DFT results

AgBiOSe (space group P4/nmm), -1.5% biaxial strain in the (110) plane
functional: SevenNet-l3i5+D3(BJ) (machine-learned potential)
remark: without LO-TO splitting
highest Γ-point phonon frequency: 453 cm-1

AuBa2O3 (space group Immm)
functional: PBEsol
remark: without LO-TO splitting
highest Γ-point phonon frequency: 502 cm-1

PtSSe (space group C2/m), ε_biax = -1.2% in the (100) plane
functional: rVV10
remark: without LO-TO splitting
highest Γ-point phonon frequency: 313 cm-1

Al2GaN3 (space group Immm)
functional: PBEsol
remark: without LO-TO splitting
highest Γ-point phonon frequency: 645 cm-1

CaAu5Zn (space group I-4m2)
functional: PET-OMat-S (machine-learned potential)
remark: without LO-TO splitting
highest Γ-point phonon frequency: 180 cm-1

CaBa3Se4 (space group P4/mmm), ε = -4.5% along [110], all other strain components zero
functional: PBEsol
remark: without LO-TO splitting
highest Γ-point phonon frequency: 187 cm-1

AlIn4P3Sb2 (space group Imm2), under an applied pressure of 6 GPa
functional: r2SCAN
remark: without LO-TO splitting
highest Γ-point phonon frequency: 410 cm-1

Zr2Ir2BiSb (space group P-4m2)
functional: r2SCAN
remark: without LO-TO splitting
highest Γ-point phonon frequency: 226 cm-1

Ca2RuZnO6 (space group I4/m)
functional: PBEsol
remark: without LO-TO splitting
highest Γ-point phonon frequency: 742 cm-1

Al4P3As (space group R3m), at 6 GPa
functional: PBEsol
remark: without LO-TO splitting
highest Γ-point phonon frequency: 486 cm-1

Sn8Ca3Ba (space group R32)
functional: r2SCAN
remark: without LO-TO splitting
highest Γ-point phonon frequency: 182 cm-1

Al4PtSi (space group R-3m)
functional: PET-OMAD-S (machine-learned potential)
remark: without LO-TO splitting
highest Γ-point phonon frequency: 320 cm-1

AgNaF6 (space group R-3m), under an applied pressure of 1.5 GPa
functional: AM05
remark: without LO-TO splitting
highest Γ-point phonon frequency: 596 cm-1

Cd3Mg2SSe4 (space group R3m)
functional: SevenNet-l3i5 (machine-learned potential)
remark: without LO-TO splitting
highest Γ-point phonon frequency: 290 cm-1

SnPtZn (space group F-43m)
functional: PBEsol
remark: without LO-TO splitting
highest Γ-point phonon frequency: 165 cm-1

ScZrGa (space group I4mm)
functional: PET-OMat-S (machine-learned potential)
remark: without LO-TO splitting
highest Γ-point phonon frequency: 224 cm-1

NbW3 (space group Immm)
functional: r2SCAN
remark: without LO-TO splitting
highest Γ-point phonon frequency: 264 cm-1

Cd2SSe (space group I4_1/amd)
functional: r2SCAN
remark: without LO-TO splitting
highest Γ-point phonon frequency: 242 cm-1

K2CsAsO4 (space group I-42m)
functional: MACE-MPA-0 (machine-learned potential)
remark: without LO-TO splitting
highest Γ-point phonon frequency: 742 cm-1

HfIr2Ga (space group I4/mmm), -2.4% biaxial strain in the (001) plane, other dimensions held
functional: HSE06
remark: without LO-TO splitting
highest Γ-point phonon frequency: 223 cm-1

SnCaO2 (space group Pmmn)
functional: SevenNet-0 (machine-learned potential)
remark: without LO-TO splitting
highest Γ-point phonon frequency: 633 cm-1

In4Au2Pd (space group R-3m)
functional: HSE06
remark: without LO-TO splitting
highest Γ-point phonon frequency: 176 cm-1

Nb2SrKO6 (space group P4/mmm)
functional: PBEsol
remark: without LO-TO splitting
highest Γ-point phonon frequency: 760 cm-1

scheelite-type scandium vanadate, ε_biax = +1.5% in the (001) plane
functional: r2SCAN+D3(BJ)
remark: without LO-TO splitting
highest Γ-point phonon frequency: 829 cm-1
experiment: unstrained ScVO4 (I41/a): highest zone-centre phonon 826.1 cm⁻¹ (powder, Raman)

W5Nb2 (space group R-3m)
functional: PBEsol
remark: without LO-TO splitting
highest Γ-point phonon frequency: 244 cm-1

Al4InP5 (space group I-4)
functional: r2SCAN
remark: without LO-TO splitting
highest Γ-point phonon frequency: 440 cm-1

SnNi3 (space group I4/mmm), ε_biax = -3% in the (110) plane
functional: SOGGA
remark: without LO-TO splitting
highest Γ-point phonon frequency: 283 cm-1

HfAu2BaSe3S (space group P1), constrained to the BaAg2HfSe3S lattice
functional: r2SCAN
remark: without LO-TO splitting
highest Γ-point phonon frequency: 347 cm-1

Al2ZrSr2BaO9 (space group P-3m1), ε_biax = -0.5% in the (0001) plane
functional: r2SCAN
remark: without LO-TO splitting
highest Γ-point phonon frequency: 782 cm-1

BiY6O12 (space group R-3)
functional: MACE-MPA-0 (machine-learned potential)
remark: without LO-TO splitting
highest Γ-point phonon frequency: 601 cm-1

rock-salt zirconium monoxide
functional: r2SCAN
remark: without LO-TO splitting
highest Γ-point phonon frequency: 396 cm-1

NiCoLaAs2 (space group I-4m2), -1% strain applied along the [001] axis
functional: HSE06
remark: doubtful; without LO-TO splitting
highest Γ-point phonon frequency: 221 cm-1